[hybrid DFT (HSE06)] NaCaSb [F-43m] (remark: doubtful: it includes the strain energy of another functional's geometry): formation energy from the elements = -0.9 eV atom⁻¹
[PET-OMat-S (machine-learned potential)] RhPt2Zn [Cmmm], -3% equibiaxial strain in (001) (remark: without LO-TO splitting): maximum zone-center phonon frequency (no LO-TO splitting) = 238 1/cm
[hybrid DFT (HSE06)] Rh2In3Sn [Fmm2]: electronic density of states near the Fermi level (within about 0.4 eV) = 0.365 states/eV per atom, highest zone-center phonon frequency of the computed cell = 224.9 1/cm
[DFT (r2SCAN)] ScAgSi [P-6m2]: formation energy from the elements = -0.5 eV atom⁻¹
[DFT (r2SCAN)] HgTe [F-43m], +2% uniaxial strain along [111]: volume = 36 A^3/atom; vs experiment: unstrained HgTe (F-43m): volume 34.01 Å³/atom (diffraction)
[DFT (r2SCAN)] In2SnPb [I-4m2], +2% [010] uniaxial strain: volume = 28 A^3/atom
[DFT (PBEsol)] BaSn2 [P63/mmc] (remark: doubtful): ħω_p (directional average) = 2.234 eV, c-axis unscreened plasma energy = 1.968 eV
[hybrid DFT (HSE06)] LiLu2RuO6 [P21/c], -2.4% uniaxial strain along [010]: unit cell dimension a = 5.222 Å, cell length b = 5.436 Å, unit cell dimension c = 9.177 Å, density ρ = 8.412 g/cm^3, average nearest-neighbor distance ⟨d_NN⟩ = 1.992 Å, minimum first-shell distance around Lu = 2.181 Å
[DFT (r2SCAN)] Ti3MoCu2 [P4/mmm]: electronic density of states near the Fermi level (within about 0.4 eV) = 1.071 states/eV per atom
[DFT (r2SCAN)] ordered Ga0.75Al0.25N [Pmm2]: volume = 11 A^3/atom
[PET-OMAD-S (machine-learned potential)] HgBr3 [C2] (remark: doubtful: it relaxed to a cell whose proportions differ from the given one's by over 8%): formation energy from the elements = -0.5 eV atom⁻¹
[HSEsol] Pd3In [Pm-3m], +1.6% [110] uniaxial strain: volume = 16 A^3/atom
[hybrid DFT (HSE06)] BaMg2O3 [Immm]: theoretical direct band gap = 4.921 eV
[DFT (r2SCAN)] ZnO [P3m1]: theoretical band gap = 1.2 eV; vs experiment: ZnO (P63mc): band gap 3.3 eV (298 K)
[DFT (r2SCAN)] BiTlF6 [R-3], +1.2% biaxial strain in the (10-10) plane: volume = 18 A^3/atom
[DFT (PBEsol)] InAl3P2SbAs [Amm2], under 6 GPa: lowest optical-branch frequency at the BZ center (negative for an imaginary mode) = -33.66 1/cm